| formula | space group | system | method | remark | result | experiment |
|---|---|---|---|---|---|---|
| RuCuAl₂ | P4/mmm, no. 123 | - | PBEsol | - | electronic DOS in a window of about ±0.2 eV centered on the Fermi energy 0.298 states/eV per atom; average Fermi velocity 6.629 10⁵ m/s | - |
| Zn₂SeTe | P3m1, no. 156 | - | PBEsol | - | average volume per atom 25.1 A^3/atom | - |
| InAlO₃ | C2/m, no. 12 | - | PBE+D3(BJ) | - | calculated bandgap energy 2.52 eV | - |
| delafossite AgInO2 | R-3m | - | PBEsol | - | calculated largest Eg near the Fermi energy 0.259 eV; calculated energy gap between occupied and unoccupied states 0.259 eV | band gap 1.92 eV (α, delafossite) |
| Mg₂ZnO₃ | P3m1, no. 156 | substitutional Al on the Mg site (AlMg) (site 3 of 4), 25% Al | r2SCAN | - | cell length a 3.273 Å; c lattice constant 15.37 Å; average bond length at the dopant site (4 nearest neighbors) 1.909 Å; relative change in volume per atom 0.717 % | - |
| In₄GaAs₄Sb (112̄0) | R3m, no. 160 | 4.3 Å film | PBE | - | EA 3.62 eV | - |
| elpasolite cesium sodium yttrium fluoride | Fm3̄m, no. 225 | substitutional S on the F site (SF), 16.7% S | PBE | - | net spin magnetic moment per cell 1 μB; maximum site-projected spin moment 0.528 μB | - |
| fluorite-type cobalt disilicide | - | - | AM05 | - | electronic DOS in a window of about ±0.4 eV centered on the Fermi energy 0.353 states/eV per atom | - |
| Rb4MoSe3S | R3m | - | PET-OMat-S (machine-learned potential) | - | average volume per atom 37.4 A^3/atom | - |
| RuCuAl₄ (100) | I422, no. 97 | 6.0 Å film | PBE | - | electron work function 4.27 eV | - |
| Co₃NiSi₈ | Pm3̄m, no. 221 | substitutional Ga on the Si site (GaSi), 1 in 16 | r2SCAN | - | cell length a 5.341 Å; average bond length at the dopant site (4 nearest neighbors) 2.365 Å; relative change in volume per atom 1.065 % | - |
| PtNiGe2 | Pmn21 | (100) surface, 5.4 Å film | rev-vdW-DF2 | - | electron work function 4.78 eV | - |
| dhcp Co | P63/mmc | (10-10) surface, 4.3 Å film | r2SCAN | doubtful: it includes the strain energy of another functional's geometry | γ_surf 2.35 J m-2 | Co (Fm-3m): mean surface energy 1.95 J/m² (solid at melting point) |
| RuCoAl2 | P4/mmm | (110) surface, 6.2 Å film | PBEsol | - | electron work function 4.90 eV | - |
| In₂GaP₃ (100) | I4̄m2, no. 119 | 8.2 Å film | PBE | - | γ_surf 0.60 J m-2 | - |
| elpasolite cesium sodium indium chloride (110) | - | 14.8 Å film | PBE | - | calculated minimum direct band gap 2.901 eV | bulk Cs2NaInCl6 (Fm-3m): optical gap 4.9 eV (powder, UV-vis absorption) |
| Cd8TeSe7 | P3m1 | - | PBE | - | electron effective mass m* 0.05 m₀ | - |
| CrB4 | Immm | - | PBEsol | - | average volume per atom 7.3 A^3/atom | volume 7.45 Å³/atom (diffraction) |
| IrPdGe | P4/nmm | Co substituting for Pd, 1 in 8 | PBEsol | - | energy of substitution 0.97 eV | - |
| MgZn₂O₃ (010) | Imm2, no. 44 | 19.4 Å film | LDA | - | ionization potential 6.47 eV | - |
| W₃MoS₆Se₂ | Pm, no. 6 | substitutional Br on the S site (BrS) (site 5 of 6), 1 in 12 | r²SCAN+rVV10 | doubtful: it includes the strain energy of another functional's geometry | energy of substitution 1.62 eV | - |
| Al₂NP (112̄0) | R3̄m, no. 166 | 6.3 Å film | PBEsol | doubtful | electron work function 4.39 eV | - |
| Ga₄As₃P | Cm, no. 8 | - | PBEsol | - | cell length a 14.71 Å; lattice constant b 3.954 Å; c lattice constant 6.838 Å | - |
| WSnS₃Se | - | ultrathin sheet | PBE | doubtful | electron work function 5.83 eV | - |
| TiPdSi₂ (010) | Pmc2₁, no. 26 | 14.3 Å film | MACE-MPA-0 (machine-learned potential) | - | γ_surf 1.36 J m-2 | - |
| RhAlO₃ | P6₃/mmc, no. 194 | substitutional N on the O site (NO) (4-fold site), 5.56% N | LAK | - | net spin magnetic moment per cell 1 μB; maximum site-projected spin moment 0.211 μB | - |
| rutile-type magnesium dihydride (001) | - | 13.5 Å film | PBEsol | - | γ_surf 0.79 J m-2 | - |
| Sr₃Ca₂O₅ | C2/m, no. 12 | - | SevenNet-0+D3(BJ) (machine-learned potential) | - | minimum optical phonon frequency ω_min at the Γ point (imaginary modes negative) 108.8 1/cm | - |
| SrHfBiSb₅ | P4/mmm, no. 123 | - | LDA | doubtful: the cell and its end members may not have kept one structure | excess enthalpy over a mechanical mixture of P4/mmm SrHfBi₆ and P4/mmm SrHfSb₆ -1.665 meV/atom | - |
| TiTa₃Nb₂N₆ | Pm, no. 6 | neutral Nb monovacancy (VNb) (site 1 of 2), 24-atom cell, from the pure elements | PBEsol | - | formation enthalpy 2.80 eV | - |
| AlBSb₂ | R3m, no. 160 | substitutional Ge on the B site (GeB), 1 in 7 | r2SCAN | - | cell length a 4.100 Å; c lattice constant 20.33 Å; average bond length at the dopant site (4 nearest neighbors) 2.754 Å; relative change in volume per atom 3.544 % | - |
| vanadium trichloride | R3̄, no. 148 | ultrathin sheet, 1 layer | revPBE | - | electron work function 5.62 eV | - |